formula, symmetry, method, remark, result, measured
S6ScY3, "R3, No. 146", DFT-r2SCAN, -, "BTE-calculated LTC along the a axis at 300 K using r2SCAN 4.08 W/(m·K); b-axis κ_l at T = 300 K obtained by solving the BTE with the r²SCAN functional 4.08 W/(m·K); lattice contribution to the c-axis thermal conductivity at 300 K from Boltzmann transport theory at the r2SCAN level 4.95 W/(m·K); mean free path above which phonons carry half of the heat at 300 K (Boltzmann transport, r²SCAN) 64.0 nm; isotopically pure average lattice thermal conductivity at 300 K (r2SCAN, BTE) 4.38 W/(m·K); four-phonon contribution to the total scattering rate of heat-carrying phonons at 300 K (BTE, r2SCAN) 5.0 %", -
defect chalcopyrite zinc aluminum telluride, -, DFT-r2SCAN, -, "BTE-calculated LTC along the a axis at 300 K using r2SCAN 6.00 W/(m·K); b-axis κ_l at T = 300 K obtained by solving the BTE with the r²SCAN functional 6.00 W/(m·K); lattice contribution to the c-axis thermal conductivity at 300 K from Boltzmann transport theory at the r2SCAN level 6.56 W/(m·K); mean free path above which phonons carry half of the heat at 300 K (Boltzmann transport, r²SCAN) 99.7 nm; isotopically pure average lattice thermal conductivity at 300 K (r2SCAN, BTE) 6.39 W/(m·K); four-phonon contribution to the total scattering rate of heat-carrying phonons at 300 K (BTE, r2SCAN) 8.0 %", -
NaScCl4, Pbcn, DFT-r2SCAN, -, "BTE-calculated LTC along the a axis at 300 K using r2SCAN 0.63 W/(m·K); b-axis κ_l at T = 300 K obtained by solving the BTE with the r²SCAN functional 0.68 W/(m·K); lattice contribution to the c-axis thermal conductivity at 300 K from Boltzmann transport theory at the r2SCAN level 1.11 W/(m·K); mean free path above which phonons carry half of the heat at 300 K (Boltzmann transport, r²SCAN) 7.4 nm; isotopically pure average lattice thermal conductivity at 300 K (r2SCAN, BTE) 0.81 W/(m·K); four-phonon contribution to the total scattering rate of heat-carrying phonons at 300 K (BTE, r2SCAN) 15.9 %", -
strontium zirconium selenide, "Pnma, No. 62", r2SCAN+rVV10, -, "BTE-calculated LTC along the a axis at 300 K using r2SCAN 1.21 W/(m·K); b-axis κ_l at T = 300 K obtained by solving the BTE with the r²SCAN functional 2.99 W/(m·K); lattice contribution to the c-axis thermal conductivity at 300 K from Boltzmann transport theory at the r2SCAN level 1.01 W/(m·K); mean free path above which phonons carry half of the heat at 300 K (Boltzmann transport, r²SCAN) 9.6 nm; isotopically pure average lattice thermal conductivity at 300 K (r2SCAN, BTE) 1.76 W/(m·K); four-phonon contribution to the total scattering rate of heat-carrying phonons at 300 K (BTE, r2SCAN) 9.0 %", -
Ba2F18Zn7, "P-1, No. 2", DFT-r2SCAN, -, "BTE-calculated LTC along the a axis at 300 K using r2SCAN 1.79 W/(m·K); b-axis κ_l at T = 300 K obtained by solving the BTE with the r²SCAN functional 1.89 W/(m·K); lattice contribution to the c-axis thermal conductivity at 300 K from Boltzmann transport theory at the r2SCAN level 1.83 W/(m·K); mean free path above which phonons carry half of the heat at 300 K (Boltzmann transport, r²SCAN) 17.5 nm; isotopically pure average lattice thermal conductivity at 300 K (r2SCAN, BTE) 1.84 W/(m·K); four-phonon contribution to the total scattering rate of heat-carrying phonons at 300 K (BTE, r2SCAN) 7.0 %", -
sulvanite-type copper vanadium telluride, -, r2SCAN+rVV10, -, "BTE-calculated LTC along the a axis at 300 K using r2SCAN 6.78 W/(m·K); b-axis κ_l at T = 300 K obtained by solving the BTE with the r²SCAN functional 6.78 W/(m·K); lattice contribution to the c-axis thermal conductivity at 300 K from Boltzmann transport theory at the r2SCAN level 6.78 W/(m·K); mean free path above which phonons carry half of the heat at 300 K (Boltzmann transport, r²SCAN) 109.4 nm; isotopically pure average lattice thermal conductivity at 300 K (r2SCAN, BTE) 6.93 W/(m·K); four-phonon contribution to the total scattering rate of heat-carrying phonons at 300 K (BTE, r2SCAN) 12.1 %", -
Be2CuGaTe4, "I-42m, No. 121", DFT-r2SCAN, -, "BTE-calculated LTC along the a axis at 300 K using r2SCAN 20.80 W/(m·K); b-axis κ_l at T = 300 K obtained by solving the BTE with the r²SCAN functional 20.80 W/(m·K); lattice contribution to the c-axis thermal conductivity at 300 K from Boltzmann transport theory at the r2SCAN level 17.51 W/(m·K); mean free path above which phonons carry half of the heat at 300 K (Boltzmann transport, r²SCAN) 154.9 nm; isotopically pure average lattice thermal conductivity at 300 K (r2SCAN, BTE) 20.87 W/(m·K); four-phonon contribution to the total scattering rate of heat-carrying phonons at 300 K (BTE, r2SCAN) 10.7 %", -
BeCdSe2, "Pna21, No. 33", r2SCAN+rVV10, -, "BTE-calculated LTC along the a axis at 300 K using r2SCAN 6.00 W/(m·K); b-axis κ_l at T = 300 K obtained by solving the BTE with the r²SCAN functional 7.11 W/(m·K); lattice contribution to the c-axis thermal conductivity at 300 K from Boltzmann transport theory at the r2SCAN level 6.53 W/(m·K); mean free path above which phonons carry half of the heat at 300 K (Boltzmann transport, r²SCAN) 246.0 nm; isotopically pure average lattice thermal conductivity at 300 K (r2SCAN, BTE) 6.70 W/(m·K); four-phonon contribution to the total scattering rate of heat-carrying phonons at 300 K (BTE, r2SCAN) 10.8 %", -
BeCd4Te5, "I-4, No. 82", DFT-r2SCAN, -, "BTE-calculated LTC along the a axis at 300 K using r2SCAN 4.08 W/(m·K); b-axis κ_l at T = 300 K obtained by solving the BTE with the r²SCAN functional 4.08 W/(m·K); lattice contribution to the c-axis thermal conductivity at 300 K from Boltzmann transport theory at the r2SCAN level 3.54 W/(m·K); mean free path above which phonons carry half of the heat at 300 K (Boltzmann transport, r²SCAN) 183.0 nm; isotopically pure average lattice thermal conductivity at 300 K (r2SCAN, BTE) 3.95 W/(m·K); four-phonon contribution to the total scattering rate of heat-carrying phonons at 300 K (BTE, r2SCAN) 16.2 %", -
Ga4MnSe8Zn, "P-4, No. 81", r2SCAN+rVV10, without scattering by spins, "BTE-calculated LTC along the a axis at 300 K using r2SCAN 5.99 W/(m·K); b-axis κ_l at T = 300 K obtained by solving the BTE with the r²SCAN functional 5.99 W/(m·K); lattice contribution to the c-axis thermal conductivity at 300 K from Boltzmann transport theory at the r2SCAN level 7.72 W/(m·K); isotopically pure average lattice thermal conductivity at 300 K (r2SCAN, BTE) 6.72 W/(m·K); r2SCAN Boltzmann-transport lattice thermal conductivity κ_l along the best-conducting direction at 300 K 7.72 W/(m·K)", -
Bi4In2Se9, "P-3c1, No. 165", r2SCAN+rVV10, -, "BTE-calculated LTC along the a axis at 300 K using r2SCAN 0.72 W/(m·K); b-axis κ_l at T = 300 K obtained by solving the BTE with the r²SCAN functional 0.72 W/(m·K); lattice contribution to the c-axis thermal conductivity at 300 K from Boltzmann transport theory at the r2SCAN level 0.88 W/(m·K); mean free path above which phonons carry half of the heat at 300 K (Boltzmann transport, r²SCAN) 16.9 nm; isotopically pure average lattice thermal conductivity at 300 K (r2SCAN, BTE) 0.78 W/(m·K); four-phonon contribution to the total scattering rate of heat-carrying phonons at 300 K (BTE, r2SCAN) 10.4 %", -
ZrCuSiAs-type LaZnAsO, P4/nmm, DFT-r2SCAN, -, "BTE-calculated LTC along the a axis at 300 K using r2SCAN 7.67 W/(m·K); b-axis κ_l at T = 300 K obtained by solving the BTE with the r²SCAN functional 7.67 W/(m·K); lattice contribution to the c-axis thermal conductivity at 300 K from Boltzmann transport theory at the r2SCAN level 3.18 W/(m·K); mean free path above which phonons carry half of the heat at 300 K (Boltzmann transport, r²SCAN) 22.2 nm; isotopically pure average lattice thermal conductivity at 300 K (r2SCAN, BTE) 6.22 W/(m·K); four-phonon contribution to the total scattering rate of heat-carrying phonons at 300 K (BTE, r2SCAN) 6.8 %", -
orthorhombic zinc silicon nitride, -, DFT-r2SCAN, -, "BTE-calculated LTC along the a axis at 300 K using r2SCAN 50.80 W/(m·K); b-axis κ_l at T = 300 K obtained by solving the BTE with the r²SCAN functional 52.64 W/(m·K); lattice contribution to the c-axis thermal conductivity at 300 K from Boltzmann transport theory at the r2SCAN level 59.99 W/(m·K); mean free path above which phonons carry half of the heat at 300 K (Boltzmann transport, r²SCAN) 712.3 nm; isotopically pure average lattice thermal conductivity at 300 K (r2SCAN, BTE) 56.33 W/(m·K); four-phonon contribution to the total scattering rate of heat-carrying phonons at 300 K (BTE, r2SCAN) 3.4 %", -
ordered Mg0.5Cd0.25Zn0.25S, "I-42m, No. 121", r2SCAN+rVV10, -, "BTE-calculated LTC along the a axis at 300 K using r2SCAN 10.60 W/(m·K); b-axis κ_l at T = 300 K obtained by solving the BTE with the r²SCAN functional 10.60 W/(m·K); lattice contribution to the c-axis thermal conductivity at 300 K from Boltzmann transport theory at the r2SCAN level 7.90 W/(m·K); mean free path above which phonons carry half of the heat at 300 K (Boltzmann transport, r²SCAN) 135.6 nm; isotopically pure average lattice thermal conductivity at 300 K (r2SCAN, BTE) 9.97 W/(m·K); four-phonon contribution to the total scattering rate of heat-carrying phonons at 300 K (BTE, r2SCAN) 10.6 %", -
As2Mg2Sr, "P-3m1, No. 164", DFT-r2SCAN, -, "BTE-calculated LTC along the a axis at 300 K using r2SCAN 8.30 W/(m·K); b-axis κ_l at T = 300 K obtained by solving the BTE with the r²SCAN functional 8.30 W/(m·K); lattice contribution to the c-axis thermal conductivity at 300 K from Boltzmann transport theory at the r2SCAN level 7.64 W/(m·K); mean free path above which phonons carry half of the heat at 300 K (Boltzmann transport, r²SCAN) 37.4 nm; isotopically pure average lattice thermal conductivity at 300 K (r2SCAN, BTE) 8.18 W/(m·K); four-phonon contribution to the total scattering rate of heat-carrying phonons at 300 K (BTE, r2SCAN) 8.1 %", -
SbSiTe3, "R-3, No. 148", r2SCAN+rVV10, -, "BTE-calculated LTC along the a axis at 300 K using r2SCAN 2.63 W/(m·K); b-axis κ_l at T = 300 K obtained by solving the BTE with the r²SCAN functional 2.63 W/(m·K); lattice contribution to the c-axis thermal conductivity at 300 K from Boltzmann transport theory at the r2SCAN level 0.73 W/(m·K); mean free path above which phonons carry half of the heat at 300 K (Boltzmann transport, r²SCAN) 33.9 nm; isotopically pure average lattice thermal conductivity at 300 K (r2SCAN, BTE) 2.01 W/(m·K); four-phonon contribution to the total scattering rate of heat-carrying phonons at 300 K (BTE, r2SCAN) 7.9 %", "thermal conductivity = 1 W/(m K) (polycrystal, 310 K, less the electrons' part)"
Hf3N2O3, "Cmcm, No. 63", DFT-r2SCAN, -, "BTE-calculated LTC along the a axis at 300 K using r2SCAN 16.56 W/(m·K); b-axis κ_l at T = 300 K obtained by solving the BTE with the r²SCAN functional 12.46 W/(m·K); lattice contribution to the c-axis thermal conductivity at 300 K from Boltzmann transport theory at the r2SCAN level 17.62 W/(m·K); mean free path above which phonons carry half of the heat at 300 K (Boltzmann transport, r²SCAN) 102.4 nm; isotopically pure average lattice thermal conductivity at 300 K (r2SCAN, BTE) 15.61 W/(m·K); four-phonon contribution to the total scattering rate of heat-carrying phonons at 300 K (BTE, r2SCAN) 4.7 %", -
Se4SnZr, "Imm2, No. 44", r2SCAN+rVV10, -, "BTE-calculated LTC along the a axis at 300 K using r2SCAN 5.27 W/(m·K); mean free path above which phonons carry half of the heat at 300 K (Boltzmann transport, r²SCAN) 29.8 nm; isotopically pure average lattice thermal conductivity at 300 K (r2SCAN, BTE) 3.13 W/(m·K); four-phonon contribution to the total scattering rate of heat-carrying phonons at 300 K (BTE, r2SCAN) 10.7 %; r2SCAN Boltzmann-transport lattice thermal conductivity κ_l along the best-conducting direction at 300 K 5.27 W/(m·K)", -
MgS, F-43m, r2SCAN+rVV10, -, "BTE-calculated LTC along the a axis at 300 K using r2SCAN 41.97 W/(m·K); b-axis κ_l at T = 300 K obtained by solving the BTE with the r²SCAN functional 41.97 W/(m·K); lattice contribution to the c-axis thermal conductivity at 300 K from Boltzmann transport theory at the r2SCAN level 41.97 W/(m·K); mean free path above which phonons carry half of the heat at 300 K (Boltzmann transport, r²SCAN) 61.9 nm; isotopically pure average lattice thermal conductivity at 300 K (r2SCAN, BTE) 44.35 W/(m·K); four-phonon contribution to the total scattering rate of heat-carrying phonons at 300 K (BTE, r2SCAN) 11.9 %", -
ordered W0.75Mo0.25S2, "P-6m2, No. 187", r2SCAN+rVV10, -, "BTE-calculated LTC along the a axis at 300 K using r2SCAN 184.19 W/(m·K); b-axis κ_l at T = 300 K obtained by solving the BTE with the r²SCAN functional 184.19 W/(m·K); lattice contribution to the c-axis thermal conductivity at 300 K from Boltzmann transport theory at the r2SCAN level 1.75 W/(m·K); mean free path above which phonons carry half of the heat at 300 K (Boltzmann transport, r²SCAN) 370.3 nm; isotopically pure average lattice thermal conductivity at 300 K (r2SCAN, BTE) 164.50 W/(m·K); four-phonon contribution to the total scattering rate of heat-carrying phonons at 300 K (BTE, r2SCAN) 4.0 %", -
AgAlHg2S4, "I-4, No. 82", DFT-r2SCAN, -, "BTE-calculated LTC along the a axis at 300 K using r2SCAN 0.48 W/(m·K); b-axis κ_l at T = 300 K obtained by solving the BTE with the r²SCAN functional 0.48 W/(m·K); lattice contribution to the c-axis thermal conductivity at 300 K from Boltzmann transport theory at the r2SCAN level 0.41 W/(m·K); mean free path above which phonons carry half of the heat at 300 K (Boltzmann transport, r²SCAN) 8.3 nm; isotopically pure average lattice thermal conductivity at 300 K (r2SCAN, BTE) 0.46 W/(m·K); four-phonon contribution to the total scattering rate of heat-carrying phonons at 300 K (BTE, r2SCAN) 36.8 %", -
AgIn2PSe2, "I-4m2, No. 119", r2SCAN+rVV10, -, "BTE-calculated LTC along the a axis at 300 K using r2SCAN 1.54 W/(m·K); b-axis κ_l at T = 300 K obtained by solving the BTE with the r²SCAN functional 1.54 W/(m·K); lattice contribution to the c-axis thermal conductivity at 300 K from Boltzmann transport theory at the r2SCAN level 0.57 W/(m·K); mean free path above which phonons carry half of the heat at 300 K (Boltzmann transport, r²SCAN) 7.1 nm; isotopically pure average lattice thermal conductivity at 300 K (r2SCAN, BTE) 1.22 W/(m·K); four-phonon contribution to the total scattering rate of heat-carrying phonons at 300 K (BTE, r2SCAN) 40.6 %", -
ordered AgInTe0.5S1.5, "C2, No. 5", DFT-r2SCAN, -, "BTE-calculated LTC along the a axis at 300 K using r2SCAN 0.71 W/(m·K); b-axis κ_l at T = 300 K obtained by solving the BTE with the r²SCAN functional 0.69 W/(m·K); lattice contribution to the c-axis thermal conductivity at 300 K from Boltzmann transport theory at the r2SCAN level 0.88 W/(m·K); mean free path above which phonons carry half of the heat at 300 K (Boltzmann transport, r²SCAN) 23.9 nm; isotopically pure average lattice thermal conductivity at 300 K (r2SCAN, BTE) 0.78 W/(m·K); four-phonon contribution to the total scattering rate of heat-carrying phonons at 300 K (BTE, r2SCAN) 30.0 %", -
Ba3S5Ti, "I4/mcm, No. 140", DFT-r2SCAN, -, "BTE-calculated LTC along the a axis at 300 K using r2SCAN 0.68 W/(m·K); b-axis κ_l at T = 300 K obtained by solving the BTE with the r²SCAN functional 0.68 W/(m·K); lattice contribution to the c-axis thermal conductivity at 300 K from Boltzmann transport theory at the r2SCAN level 0.64 W/(m·K); mean free path above which phonons carry half of the heat at 300 K (Boltzmann transport, r²SCAN) 4.2 nm; isotopically pure average lattice thermal conductivity at 300 K (r2SCAN, BTE) 0.67 W/(m·K); four-phonon contribution to the total scattering rate of heat-carrying phonons at 300 K (BTE, r2SCAN) 21.0 %", -
NdAlGe, I41md, DFT-r2SCAN, "without scattering by electrons; metallic, and in good metals electrons carry most of the heat; the lattice part leaves out scattering by electrons, so may be too high", "BTE-calculated LTC along the a axis at 300 K using r2SCAN 7.32 W/(m·K); b-axis κ_l at T = 300 K obtained by solving the BTE with the r²SCAN functional 7.32 W/(m·K); lattice contribution to the c-axis thermal conductivity at 300 K from Boltzmann transport theory at the r2SCAN level 6.65 W/(m·K); isotopically pure average lattice thermal conductivity at 300 K (r2SCAN, BTE) 7.51 W/(m·K); r2SCAN Boltzmann-transport lattice thermal conductivity κ_l along the best-conducting direction at 300 K 7.32 W/(m·K)", -
CdInPS, R3m, DFT-r2SCAN, -, "BTE-calculated LTC along the a axis at 300 K using r2SCAN 18.90 W/(m·K); b-axis κ_l at T = 300 K obtained by solving the BTE with the r²SCAN functional 18.90 W/(m·K); lattice contribution to the c-axis thermal conductivity at 300 K from Boltzmann transport theory at the r2SCAN level 17.74 W/(m·K); mean free path above which phonons carry half of the heat at 300 K (Boltzmann transport, r²SCAN) 222.1 nm; isotopically pure average lattice thermal conductivity at 300 K (r2SCAN, BTE) 19.13 W/(m·K); four-phonon contribution to the total scattering rate of heat-carrying phonons at 300 K (BTE, r2SCAN) 23.5 %", -
CdCu2S3SeSn, "Cm, No. 8", r2SCAN+rVV10, -, "BTE-calculated LTC along the a axis at 300 K using r2SCAN 5.66 W/(m·K); b-axis κ_l at T = 300 K obtained by solving the BTE with the r²SCAN functional 4.92 W/(m·K); lattice contribution to the c-axis thermal conductivity at 300 K from Boltzmann transport theory at the r2SCAN level 4.77 W/(m·K); mean free path above which phonons carry half of the heat at 300 K (Boltzmann transport, r²SCAN) 143.4 nm; isotopically pure average lattice thermal conductivity at 300 K (r2SCAN, BTE) 5.05 W/(m·K); r2SCAN+rVV10 four-phonon scattering fraction for heat-carrying modes at 300 K 21.4 %", -
FeSi-type ruthenium monosilicide, "P213, No. 198", DFT-r2SCAN, -, "BTE-calculated LTC along the a axis at 300 K using r2SCAN 15.94 W/(m·K); b-axis κ_l at T = 300 K obtained by solving the BTE with the r²SCAN functional 15.94 W/(m·K); lattice contribution to the c-axis thermal conductivity at 300 K from Boltzmann transport theory at the r2SCAN level 15.94 W/(m·K); mean free path above which phonons carry half of the heat at 300 K (Boltzmann transport, r²SCAN) 72.5 nm; isotopically pure average lattice thermal conductivity at 300 K (r2SCAN, BTE) 16.60 W/(m·K); four-phonon contribution to the total scattering rate of heat-carrying phonons at 300 K (BTE, r2SCAN) 3.6 %", -
spinel magnesium thiochromite, -, DFT-r2SCAN, without scattering by spins, "BTE-calculated LTC along the a axis at 300 K using r2SCAN 20.89 W/(m·K); b-axis κ_l at T = 300 K obtained by solving the BTE with the r²SCAN functional 20.89 W/(m·K); lattice contribution to the c-axis thermal conductivity at 300 K from Boltzmann transport theory at the r2SCAN level 20.89 W/(m·K); isotopically pure average lattice thermal conductivity at 300 K (r2SCAN, BTE) 21.30 W/(m·K); r2SCAN Boltzmann-transport lattice thermal conductivity κ_l along the best-conducting direction at 300 K 20.89 W/(m·K)", -
Ca2La2MgO12Ti3, "P1, No. 1", DFT-r2SCAN, -, "BTE-calculated LTC along the a axis at 300 K using r2SCAN 2.64 W/(m·K); b-axis κ_l at T = 300 K obtained by solving the BTE with the r²SCAN functional 2.44 W/(m·K); lattice contribution to the c-axis thermal conductivity at 300 K from Boltzmann transport theory at the r2SCAN level 2.34 W/(m·K); mean free path above which phonons carry half of the heat at 300 K (Boltzmann transport, r²SCAN) 14.0 nm; isotopically pure average lattice thermal conductivity at 300 K (r2SCAN, BTE) 2.48 W/(m·K); four-phonon contribution to the total scattering rate of heat-carrying phonons at 300 K (BTE, r2SCAN) 9.1 %", -
Ca2V2O7, P-1, DFT-r2SCAN, -, "BTE-calculated LTC along the a axis at 300 K using r2SCAN 2.71 W/(m·K); b-axis κ_l at T = 300 K obtained by solving the BTE with the r²SCAN functional 2.30 W/(m·K); lattice contribution to the c-axis thermal conductivity at 300 K from Boltzmann transport theory at the r2SCAN level 2.14 W/(m·K); mean free path above which phonons carry half of the heat at 300 K (Boltzmann transport, r²SCAN) 8.4 nm; isotopically pure average lattice thermal conductivity at 300 K (r2SCAN, BTE) 2.44 W/(m·K); four-phonon contribution to the total scattering rate of heat-carrying phonons at 300 K (BTE, r2SCAN) 12.9 %", -
calcite-type vanadium borate, "R-3c, No. 167", DFT-r2SCAN, without scattering by spins, "BTE-calculated LTC along the a axis at 300 K using r2SCAN 31.22 W/(m·K); b-axis κ_l at T = 300 K obtained by solving the BTE with the r²SCAN functional 31.22 W/(m·K); lattice contribution to the c-axis thermal conductivity at 300 K from Boltzmann transport theory at the r2SCAN level 30.21 W/(m·K); isotopically pure average lattice thermal conductivity at 300 K (r2SCAN, BTE) 31.13 W/(m·K); r2SCAN Boltzmann-transport lattice thermal conductivity κ_l along the best-conducting direction at 300 K 31.22 W/(m·K)", -